Within MS-B86bl, BaNdV2O5 in P4/mmm (on the lattice of BaNdMn2O5) is found to have a net spin moment of 0.72 μ_B/atom.

Within DFT (r2SCAN), orthorhombic Sc-Hf-Co compound Sc$_{3}$HfCo$_{4}$ in Pmmm, #47 (+0.75% biaxial strain parallel to (001)) is found to have a net spin moment of 0.20 μ_B/atom.

orthorhombic Pu-In compound PuIn$_{2}$ in Cmmm, #65 (+2.25% (100) biaxial strain, out-of-plane dimension fixed) was studied in DFT (r2SCAN) (remark: not the ground state; doubtful: it relaxed to a cell whose proportions differ from the given one's by over 8%), where its net spin moment equals 0.00 μ_B/atom.

Ba2CoUO6 in Fm-3m was studied in DFT (PBEsol), where its net spin moment equals 0.30 μ_B/atom.

Within DFT (PBEsol), trigonal Co-Cu-Ni compound Co$_{3}$CuNi$_{2}$ in P3m1, #156 is found to have a net spin moment of 0.99 μ_B/atom.

Within r2SCAN+SOC, hexagonal iron germanide in P6/mmm, #191 is found to have a net spin moment of 1.11 μ_B/atom. Experiment gives FeGe (P213) a net moment of 0.5 μB/atom (on a bulk sample).

trigonal VMo$_{2}$Se$_{2}$Te$_{4}$ in P3m1, #156 was studied in hybrid DFT (HSE06), where its net spin moment equals 0.12 μ_B/atom.

tetragonal Mn-Fe-Co compound Mn$_{4}$Fe$_{4}$Co in I4/mmm, #139 was studied in MS-PBEl, where its net spin moment equals 1.70 μ_B/atom.

NiMn2TiO6 in R3 was studied in r2SCAN-L, where its net spin moment equals 0.60 μ_B/atom.

Within r2SCAN+SOC, L12 VPd$_{3}$ (+4.5% strain applied along the [001] axis) (remark: doubtful: the cells may be in different spin or electronic states, so their differences needn't come from the stated change) is found to have a net spin moment of 0.36 μ_B/atom.

orthorhombic Mn-Fe-Pt-Pd compound MnFe$_{8}$Pt$_{2}$Pd in Amm2, #38 was studied in r2SCAN+rVV10 (remark: not the ground state), where its net spin moment equals 2.41 μ_B/atom.

Within HISS, cubic ordered Hf$_{0.25}$Zr$_{0.75}$CoPtIn in P$\bar{4}$3m, #215 (noncoplanar tetrahedral spin state) is found to have a net spin moment of 0.00 μ_B/atom.

Within LDA+U, rhombohedral titanium manganese oxide (TiMnO$_{3}$) in R3c, #161 is found to have a net spin moment of 0.00 μ_B/atom.

Within DFT (r2SCAN), cubic indium chromium nickel selenide (InCr$_{4}$NiSe$_{8}$) in F$\bar{4}$3m, #216 (+0.75% strain applied along the [001] axis) is found to have a net spin moment of 0.93 μ_B/atom.

tetragonal titanium chromium nitride (Ti$_{2}$CrN$_{3}$) in I4/mmm, #139 (-0.75% biaxial strain parallel to (001)) was studied in hybrid DFT (HSE06), where its net spin moment equals 0.31 μ_B/atom.

Within DFT (r2SCAN), Co2Pt2Ni3Al7 in P4/mmm (+2% biaxial strain in the (001) plane) (remark: doubtful: the cells may be in different spin or electronic states, so their differences needn't come from the stated change) is found to have a net spin moment of 0.09 μ_B/atom.

Within MS-PBEl, NaCl-type cobalt mononitride is found to have a net spin moment of 0.00 μ_B/atom.

Within DFT (r2SCAN), tetragonal iron scandium silicide (FeSc$_{2}$Si$_{2}$) in P4/mbm, #127 is found to have a net spin moment of 0.34 μ_B/atom.

cubic cadmium cobalt aluminum oxide (CdCoAl$_{4}$O$_{8}$) in F$\bar{4}$3m, #216 was studied in LDA+U, where its net spin moment equals 0.21 μ_B/atom.

Within hybrid DFT (HSE06), triclinic Mn-Au-Ag compound MnAu$_{2}$Ag$_{6}$ in P$\bar{1}$, #2 (+2% uniaxial deformation along [100], cell otherwise fixed) is found to have a net spin moment of 0.51 μ_B/atom.

orthorhombic barium zinc manganese oxide (BaZnMnO$_{4}$) in Fmm2, #42 was studied in DFT (PBEsol) (remark: doubtful: it relaxed to a cell whose proportions differ from the given one's by over 8%), where its net spin moment equals 0.00 μ_B/atom.

triclinic NaMnPO$_{5}$ in P$\bar{1}$, #2 (sheared by +3% between the [001] and [010] axes) was studied in DFT (PBEsol), where its net spin moment equals 0.00 μ_B/atom.

rhombohedral Pt-Ni compound PtNi in R$\bar{3}$m, #166 was studied in WC, where its net spin moment equals 0.48 μ_B/atom. When Ni0.5Pt0.5 (alloy, Fm-3m) is measured, the saturation moment per atom is 0.22 μB (average moment per atom).

Within r2SCAN+rVV10, LaCrCl2F4 in I4/mmm (spins alternating (101) planes) is found to have a net spin moment of 0.00 μ_B/atom.